Simulation summary

orthorhombic MgCu<sub>2</sub>SiS<sub>4</sub> [Pmn2<sub>1</sub>], substitutional Cr on the Si site, substitution level 1/4
functional: r2SCAN
computed max. energy gap near E<sub>F</sub>: 0.866 eV
computed energy separation between the highest filled and lowest empty states: 0.610 eV
measured: undoped MgCu2SiS4 (Pmn21): band gap 3.2 eV (powder, UV/Vis/NIR diffuse reflectance)

monoclinic CoAuCu<sub>4</sub>Sn<sub>6</sub> intermetallic [C2/m], (100)-oriented surface, d<sub>slab</sub> = 12.5 Å
functional: HSE06
work function Φ: 4.49 eV

4Hc-TaSe<sub>2</sub>, substitutional Te on the Se site (site 2 of 4), substitution level 1/24
functional: rev-vdW-DF2
density of states N(E) averaged over approximately E<sub>F</sub> ± 0.4 eV: 0.673 states/eV per atom

rhombohedral TaTe<sub>2</sub> (tantalum telluride) [R3m], nanosheet, layer number N = 1
functional: r²SCAN+D3(BJ)
E<sub>f</sub>: -0.28 eV/atom

trigonal Na<sub>2</sub>BaMgP<sub>2</sub>O<sub>8</sub> [P-3]
functional: N12-SX
computed max. energy gap near E<sub>F</sub>: 7.459 eV
computed energy separation between the highest filled and lowest empty states: 7.459 eV

orthorhombic PtNi<sub>2</sub>Cu<sub>3</sub>Al<sub>6</sub> intermetallic [Fmm2], substitutional Fe on the Cu site (next to 8 Al, 4 Cu and 2 Ni), substitution level 1/6
functional: HSE06
density of states N(E) averaged over approximately E<sub>F</sub> ± 0.4 eV: 0.211 states/eV per atom
degree of spin polarisation around E<sub>F</sub>: -7.54 %
net spin magnetisation per cell: 2.071 μ_B
highest spin magnetic moment among all atomic sites: 2.047 μ_B

Ce2CuPtIn [Pmc21]
functional: HSE06
computed E<sub>g</sub>: 0.00 eV

tetragonal ScZrSi (scandium zirconium silicide) [P4/nmm], neutral Zr antisite on the Sc site, 24-atom simulation cell
functional: HSE06
density of states N(E) averaged over approximately E<sub>F</sub> ± 0.4 eV: 0.553 states/eV per atom

rhombohedral ordered Mg<sub>0.5</sub>Cd<sub>0.5</sub>Te [R3m], substitutional Bi on the Mg site (site 1 of 2), substitution level 1/8
functional: PBEsol
remark: doubtful
computed max. energy gap near E<sub>F</sub>: 0.474 eV

cubic Ti<sub>2</sub>MoPd intermetallic [Fm-3m], neutral vacant Ti site, 32-atom simulation cell
functional: r2SCAN
density of states N(E) averaged over approximately E<sub>F</sub> ± 0.4 eV: 0.641 states/eV per atom

orthorhombic Cs<sub>2</sub>Cu<sub>2</sub>SSe [Amm2], (010)-oriented surface, d<sub>slab</sub> = 10.7 Å
functional: PBEsol
computed smallest direct gap: 0.959 eV

LiVTiSe4 [Cm], (010) surface, 8.7 Å film
functional: PBEsol
work function Φ: 4.99 eV

InP (indium phosphide), slab model of the (100) surface, roughly 14 Å in thickness, outermost P sites occupied by Sb
functional: PBEsol
E<sub>vac</sub> − E<sub>VBM</sub>: 4.16 eV

rhombohedral CdIn<sub>4</sub>P<sub>4</sub>Se [R3m], (11-20)-oriented surface, d<sub>slab</sub> = 8.4 Å
functional: r2SCAN
CBM depth below vacuum: 3.97 eV

monoclinic ordered InP<sub>0.5</sub>As<sub>0.5</sub> [Cm], neutral vacant In site (site 2 of 8), relative to the pure elements, supercell of 32 atoms
functional: r²SCAN+SOC
remark: doubtful: it includes the strain energy of another functional's geometry
formation energy E<sub>f</sub>: 4.58 eV

L12 PtAu3 [Pm-3m]
functional: r2SCAN
density of states N(E) averaged over approximately E<sub>F</sub> ± 0.4 eV: 0.460 states/eV per atom
enthalpy of mixing ΔH<sub>mix</sub> with respect to pure Fm-3m platinum and Fm-3m gold: 32.65 meV atom⁻¹

In2GaAl3N6 [Pm], neutral N interstitial, 24-atom cell, from the pure elements
functional: r²SCAN+D4
formation energy E<sub>f</sub>: 3.55 eV

tetragonal SnGeSi<sub>2</sub>O<sub>8</sub> [P-4], substitutional H on the O site (next to 1 Si), substitution level 1/16
functional: PBEsol
computed max. energy gap near E<sub>F</sub>: 1.712 eV
computed energy separation between the highest filled and lowest empty states: 0.610 eV

orthorhombic Ir<sub>4</sub>AgCu intermetallic [Amm2]
functional: HSE06
density of states N(E) averaged over approximately E<sub>F</sub> ± 0.4 eV: 0.732 states/eV per atom

A15 Nb3Ge [Pm-3n], Ir substituting for Ge, 6.25% Ir
functional: LAK
density of states N(E) averaged over approximately E<sub>F</sub> ± 0.4 eV: 0.906 states/eV per atom

cubic Cr<sub>6</sub>AlP (chromium aluminum phosphide) [Pm-3], neutral Cr antisite on the Al site, 32-atom simulation cell
functional: BEEF-vdW
density of states N(E) averaged over approximately E<sub>F</sub> ± 0.4 eV: 0.831 states/eV per atom

rhombohedral KNaHg<sub>2</sub>Br<sub>6</sub> (potassium sodium mercury bromide) [R-3], (11-20)-oriented surface, d<sub>slab</sub> = 14.2 Å
functional: LDA
remark: doubtful: it includes the strain energy of another functional's geometry
surface energy per unit area: 0.20 J m-2

hexagonal Zr<sub>3</sub>Ta<sub>2</sub>Ge<sub>3</sub> (zirconium tantalum germanide) [P6<sub>3</sub>/mcm], neutral vacant Ta site, relative to the pure elements, supercell of 32 atoms
functional: r²SCAN+D3(BJ)-ATM+SOC
formation energy E<sub>f</sub>: 1.92 eV

hexagonal SrPdTe (strontium palladium telluride) [P6<sub>3</sub>/mmc], substitutional I on the Te site, substitution level 1/18
functional: r2SCAN
remark: doubtful
substitution energy E<sub>sub</sub>: 1.58 eV

θ-TaN [P-6m2], substitutional Na on the Ta site, substitution level 1/18
functional: r²SCAN-L
remark: doubtful: it includes the strain energy of another functional's geometry
substitution energy E<sub>sub</sub>: 3.57 eV

trigonal Ti<sub>3</sub>Ta<sub>3</sub>C<sub>4</sub>Si<sub>2</sub> [P-3m1], neutral N interstitial, relative to the pure elements, supercell of 48 atoms
functional: PBEsol
formation energy E<sub>f</sub>: -1.20 eV

tetragonal Zr<sub>2</sub>Pd<sub>2</sub>AlSb (zirconium palladium aluminum antimonide) [I-42d], (110)-oriented surface, d<sub>slab</sub> = 6.6 Å
functional: WC
computed E<sub>g</sub>: 0.00 eV

tetragonal Zr<sub>4</sub>CoNi intermetallic [I422], (100)-oriented surface, d<sub>slab</sub> = 9.5 Å
functional: SevenNet-0 (machine-learned potential)
surface energy per unit area: 2.05 J m-2

cubic perovskite SrTiO<sub>3</sub>
functional: PBEsol
longitudinal wave velocity of the polycrystalline aggregate: 8.149 km/s
polycrystalline transverse sound velocity: 4.774 km/s
Debye temperature from elastic constants: 692.3 K
measured: longitudinal speed of sound 8.03 km/s (perovskite, isotropic aggregate value), transverse speed of sound 4.778 km/s (perovskite, cubic, 298 K, Hill average of single-crystal constants, ultrasonic pulse), Debye temperature 515 K (from heat capacity below 9 K, on a single crystal)

HfZrIr3W [R3m]
functional: r2SCAN
E<sub>f</sub>: -0.69 eV/atom

hexagonal La<sub>3</sub>CoGa<sub>3</sub>Sn<sub>2</sub> intermetallic [P-62m], (10-10)-oriented surface, d<sub>slab</sub> = 19.2 Å
functional: GAM
work function Φ: 2.94 eV

orthorhombic Ag<sub>2</sub>Te<sub>3</sub> (silver telluride) [Immm], (010)-oriented surface, d<sub>slab</sub> = 8.7 Å
functional: r²SCAN+D3(BJ)
density of states N(E) averaged over approximately E<sub>F</sub> ± 0.2 eV: 0.279 states/eV per atom